Simulation summary

Within PBEsol, cubic LaZn [Pm-3m] (at 2 GPa) is found to have a bulk modulus of 61 GPa.

Within r2SCAN, D022 VAl3 [I4/mmm] is found to have a volume of 14.4 Å³ per atom.

Within PBE+D3(BJ), zinc-blende GaP [F-43m] (-2.4% biaxial strain parallel to (001)) is found to have a hole mass (harmonic mean over directions) of 0.213 m_e, an energy relative to the unstrained cell of 10.41 meV/atom and a mean in-plane stress, positive in tension of -3.617 GPa. Measurements on unstrained GaP (sphalerite, F-43m) find a hole mass of 0.67 m_e.

rock-salt PbS was studied in PBEsol, where its volume equals 25.6 Å³ per atom. As measured, it has a volume of 25.86 Å³/atom (120 K, diffraction).

Within PW91, rhombohedral InAlO3 [R3m] (-1.2% biaxial strain parallel to (0001)) is found to have a volume of 11.2 Å³ per atom.

α-NaAlO2 [R-3m] was studied in MS2, where its volume equals 9.4 Å³ per atom.

hexagonal SiC [P-6m2] was studied in PBEsol on HSE06 bands with spin–orbit coupling, where its electron mobility at 300 K (mean over directions) equals 1167 cm²/(V s), its electron mobility at 300 K (in the basal plane) equals 917.4 cm²/(V s), its electron mobility at 300 K (along c) equals 1666 cm²/(V s), its hole mobility at 300 K (mean over directions) equals 293.5 cm²/(V s), its hole mobility at 300 K (in the basal plane) equals 372.7 cm²/(V s) and its hole mobility at 300 K (along c) equals 134.9 cm²/(V s). In the lab, SiC (4H, P63mc) shows an electron mobility of 1000 cm²/(V s) (bulk mobility), an electron mobility of 1000 cm²/(V s) (in the basal plane, 298 K, low doping), an electron mobility of 1000 cm²/(V s) (along c, 298 K, light doping, 1e14 cm-3), a hole mobility of 120 cm²/(V s) (300 K, maximum), a hole mobility of 120 cm²/(V s) (in the basal plane, 298 K) and a hole mobility of 115 cm²/(V s) (along c, 298 K, light doping, 1e14 cm-3).

Within PBEsol, hcp Sc [P63/mmc] (at 1.5 GPa) is found to have a lattice constant a of 3.252 Å, a lattice constant c of 5.039 Å, a density of 3.236 g/cm³, a mean distance to the nearest neighbour of 3.142 Å, a shortest distance from Sc to its first shell of neighbours of 3.142 Å and a longest distance from Sc to its first shell of neighbours of 3.252 Å. In experiments on Sc (hcp, P63/mmc) at ambient pressure, a = 3.31, c = 5.26 Å (298 K). In experiments on Sc (α, P63/mmc) at ambient pressure, the density is 2.989 g/cm³ (273 K).

A15 Nb3Au was studied in PBEsol, where its volume equals 17.3 Å³ per atom. In the lab, it shows a volume of 17.73 Å³/atom (diffraction).

AuIn2 [Fm-3m] (+3% biaxial strain in the (111) plane) was studied in PBEsol, where its density of states within about 0.2 eV of the Fermi level equals 0.355 states/eV per atom, its mean Fermi velocity equals 11.17 10⁵ m/s, its Drude plasma energy (mean over directions) equals 7.159 eV, its Drude plasma energy (in the basal plane) equals 7.234 eV, its Drude plasma energy (along c) equals 7.005 eV and its resistivity times mean free path, ρλ (mean over directions) equals 11.83 10⁻¹⁶ Ω m².

Within PBEsol, hexagonal MoIr3 [P-6m2] is found to have a volume of 14.3 Å³ per atom. In the lab, MoIr3 (P63/mmc) shows a volume of 14.29 Å³/atom (diffraction).

Within PBEsol, hexagonal VNbC2 [P-6m2] is found to have an energy of formation of -0.34 eV per atom.

Within PBE, hexagonal KAu2 [P6/mmm] is found to have a density of states within about 0.2 eV of the Fermi level of 0.210 states/eV per atom and a mean Fermi velocity of 10.13 10⁵ m/s.

NiAs-type IrSn (+0.8% biaxial strain parallel to (0001)) was studied in PBE, where its density of states within about 0.2 eV of the Fermi level equals 0.429 states/eV per atom, its mean Fermi velocity equals 7.350 10⁵ m/s, its energy relative to the unstrained cell equals 1.655 meV/atom and its mean in-plane stress, positive in tension equals 1.796 GPa.

tetragonal MgGeN2 [I-42d] was studied in LDA (remark: without LO-TO splitting), where its top optical phonon equals 754 cm⁻¹.

rhombohedral ordered Ga0.5Al0.5N [R-3m] was studied in PBEsol, where its density equals 5.856 g/cm³, its mean distance to the nearest neighbour equals 2.054 Å, its lattice constant a equals 2.924 Å, its lattice constant c equals 14.33 Å and its mean distance from the Ga site to its 6 nearest neighbours equals 2.097 Å.